Simulation summary

Task: estimate the rev-vdW-DF2 result for W3NbC4 [#123].
Answer: D(E) averaged from about 0.2 eV below to about 0.2 eV above E_F 0.483 states/eV per atom

Task: estimate the rSCAN result for a nanosheet of Ga2Se2Te.
Answer: D(E) averaged from about 0.2 eV below to about 0.2 eV above E_F 0.232 states/eV per atom

Task: estimate the DFT-PBEsol result for L12 AuCu3 [Pm-3m] (at 4 GPa).
Answer: D(E) averaged from about 0.2 eV below to about 0.2 eV above E_F 0.248 states/eV per atom, isotropically averaged Drude plasma energy 7.256 eV and ρ_0λ averaged over transport directions 9.544 10⁻¹⁶ Ω m²

Task: estimate the DFT-PBE result for bcc potassium metal.
Answer: D(E) averaged from about 0.2 eV below to about 0.2 eV above E_F 0.761 states/eV per atom, mean carrier speed at the Fermi energy 8.131 10⁵ m/s, G_VRH 1.21 GPa, VRH Young's modulus 3.25 GPa, C11 4.02 GPa and C12 3.38 GPa
In experiments on it, the shear modulus is 1.3 GPa (bcc), the Young's modulus is 3.53 GPa (bcc), the C11 is 3.7 GPa (300 K) and the C12 is 3.3 GPa (single crystal).

Task: estimate the AM05 result for TaWCr2P4 [#38].
Answer: D(E) averaged from about 0.2 eV below to about 0.2 eV above E_F 0.450 states/eV per atom

Task: estimate the DFT (LDA) result for Pt2S2SeTe [#8] (under uniaxial strain of -3% in the [100] direction, other dimensions fixed).
Answer: D(E) averaged from about 0.2 eV below to about 0.2 eV above E_F 0.237 states/eV per atom and strain energy per atom 7.210 meV atom⁻¹

Q: What does r²SCAN+D3(BJ) give for InTaSe4 [#187] (external pressure of 1 GPa)?
A: The D(E) averaged from about 0.2 eV below to about 0.2 eV above E_F is 0.752 states/eV per atom.

Q: What does rVV10 give for WPtS2Se2 [#12] (external pressure of 2 GPa)?
A: The D(E) averaged from about 0.2 eV below to about 0.2 eV above E_F is 0.484 states/eV per atom.

Q: What does DFT-PBEsol give for CoNi [P4/mmm]?
A: The D(E) averaged from about 0.2 eV below to about 0.2 eV above E_F is 1.187 states/eV per atom, the spin polarization ratio near the Fermi energy is -72.52 % and the largest atomic spin magnetic moment is 1.642 Bohr magnetons.
When CoNi (alloy, Fm-3m) is measured, the ordered moment is 1.8 μB (for Co, neutron diffuse scattering).

Task: estimate the GFN1-xTB (tight binding) result for NbSi3C2Ge2 [Amm2] (remark: doubtful: it relaxed to a cell whose proportions differ from the given one's by over 8%).
Answer: D(E) averaged from about 0.2 eV below to about 0.2 eV above E_F 1.010 states/eV per atom

Q: What does DFT (r2SCAN) give for Lu3ScS4 [Pm-3m] (remark: doubtful)?
A: The D(E) averaged from about 0.2 eV below to about 0.2 eV above E_F is 0.407 states/eV per atom.

Task: estimate the DFT-PBE result for KLaTi2Se6 [#123].
Answer: D(E) averaged from about 0.2 eV below to about 0.2 eV above E_F 0.321 states/eV per atom

Task: estimate the DFT-PBEsol result for Ni4SiGe3 [Pm] (+2% uniaxial strain along [010], other dimensions held).
Answer: D(E) averaged from about 0.2 eV below to about 0.2 eV above E_F 0.299 states/eV per atom and tension-positive uniaxial stress 4.147 GPa

Q: What does DFT (r2SCAN) give for PtPdSi2 [#26] (uniaxially strained by +2% along [001])?
A: The D(E) averaged from about 0.2 eV below to about 0.2 eV above E_F is 0.237 states/eV per atom, the strain energy per atom is 3.932 meV atom⁻¹ and the tension-positive uniaxial stress is 3.789 GPa.

Q: What does DFT-PBE give for Sc2RuFeO6 [#25] (remark: doubtful)?
A: The D(E) averaged from about 0.2 eV below to about 0.2 eV above E_F is 0.357 states/eV per atom, the spin polarization ratio near the Fermi energy is -63.40 % and the largest atomic spin magnetic moment is 3.505 Bohr magnetons.

Q: What does DFT (r2SCAN) give for a sheet of TiSnSSe3?
A: The D(E) averaged from about 0.2 eV below to about 0.2 eV above E_F is 0.178 states/eV per atom.

Task: estimate the DFT-PBEsol result for TaB [Fm-3m] (on the lattice of TaC).
Answer: D(E) averaged from about 0.2 eV below to about 0.2 eV above E_F 0.172 states/eV per atom and mean carrier speed at the Fermi energy 6.908 10⁵ m/s

Task: estimate the DFT-PBEsol result for AgNiAl2 [#187] (remark: doubtful).
Answer: D(E) averaged from about 0.2 eV below to about 0.2 eV above E_F 0.353 states/eV per atom

Task: estimate the DFT (LDA) result for CuAlO2 [P4/mmm] (remark: doubtful).
Answer: D(E) averaged from about 0.2 eV below to about 0.2 eV above E_F 0.249 states/eV per atom

Task: estimate the DFT (LDA) result for WReSe4 [#187] (external pressure of 1 GPa) (remark: doubtful: a missing or small moment may come from starting with too little spin, or none).
Answer: D(E) averaged from about 0.2 eV below to about 0.2 eV above E_F 0.503 states/eV per atom

Q: What does DFT-PBEsol give for a sheet of NbTe2 (on the lattice of VTe2) (remark: doubtful)?
A: The D(E) averaged from about 0.2 eV below to about 0.2 eV above E_F is 0.816 states/eV per atom.

Q: What does DFT-PBE give for AuCr2CoO4 [#12]?
A: The D(E) averaged from about 0.2 eV below to about 0.2 eV above E_F is 0.294 states/eV per atom, the spin polarization ratio near the Fermi energy is -99.01 % and the largest atomic spin magnetic moment is 2.392 Bohr magnetons.

Task: estimate the DFT-PBEsol result for VSnS4 [#65].
Answer: D(E) averaged from about 0.2 eV below to about 0.2 eV above E_F 0.394 states/eV per atom, spin polarization ratio near the Fermi energy 63.86 % and largest atomic spin magnetic moment 1.102 Bohr magnetons

Task: estimate the DFT-PBEsol result for Li2AuGa [F-43m].
Answer: D(E) averaged from about 0.2 eV below to about 0.2 eV above E_F 0.292 states/eV per atom and mean carrier speed at the Fermi energy 10.49 10⁵ m/s

Q: What does DFT-PBEsol give for niobium mononitride (NbN) [#225] (in the unit cell of HfN)?
A: The D(E) averaged from about 0.2 eV below to about 0.2 eV above E_F is 0.547 states/eV per atom, the G_VRH is 103.7 GPa, the VRH Young's modulus is 268.8 GPa, the C12 is 105.0 GPa, the C44 is 72.63 GPa and the polycrystalline transverse sound velocity is 3.655 km/s.
When unstrained NbN (Fm-3m) is measured, the shear modulus is 165 GPa (Voigt average of elastic constants measured by neutron scattering), the Young's modulus is 400 GPa (sound velocity), the C12 is 134 GPa (295 K, neutron scattering) and the C44 is 117 GPa (295 K, neutron scattering). When unstrained NbN (hexagonal epsilon-NbN, P63/mmc) is measured, the transverse speed of sound is 4.91 km/s (ceramic, 300 K, ultrasonic interferometry).

Task: estimate the rev-vdW-DF2 result for BePbSTe [R3m] (+2.4% uniaxial strain along [11-20]) (remark: doubtful).
Answer: D(E) averaged from about 0.2 eV below to about 0.2 eV above E_F 0.270 states/eV per atom

Q: What does DFT-PBEsol give for Ag2AuSn [P3m1] (+0.5% biaxial strain in the (0001) plane) (remark: doubtful)?
A: The D(E) averaged from about 0.2 eV below to about 0.2 eV above E_F is 0.309 states/eV per atom.

Task: estimate the DFT (r2SCAN) result for B2 CoFe [Pm-3m].
Answer: D(E) averaged from about 0.2 eV below to about 0.2 eV above E_F 0.354 states/eV per atom, mean carrier speed at the Fermi energy 6.527 10⁵ m/s, spin polarization ratio near the Fermi energy -29.23 % and largest atomic spin magnetic moment 3.035 Bohr magnetons
When it is measured, the ordered moment is 2.9 μB (for Fe, ordered alloy, neutron diffraction and magnetometer).

Task: estimate the DFT (r2SCAN) result for TaTiSiGe [#25].
Answer: D(E) averaged from about 0.2 eV below to about 0.2 eV above E_F 0.527 states/eV per atom and mean carrier speed at the Fermi energy 5.118 10⁵ m/s

Q: What does DFT-PBEsol give for cobalt monogermanide (CoGe) [#216]?
A: The D(E) averaged from about 0.2 eV below to about 0.2 eV above E_F is 0.619 states/eV per atom, the mean carrier speed at the Fermi energy is 5.022 10⁵ m/s and the total energy with respect to the P213 structure is 835.6 meV atom⁻¹.

Q: What does revPBE give for C15 MgCu2?
A: The D(E) averaged from about 0.2 eV below to about 0.2 eV above E_F is 0.412 states/eV per atom.

Q: What does DFT-PBE give for dimolybdenum nitride (Mo2N) [#166] (+1.12% [0001]/[1-100] shear strain)?
A: The D(E) averaged from about 0.2 eV below to about 0.2 eV above E_F is 0.558 states/eV per atom and the mean carrier speed at the Fermi energy is 4.205 10⁵ m/s.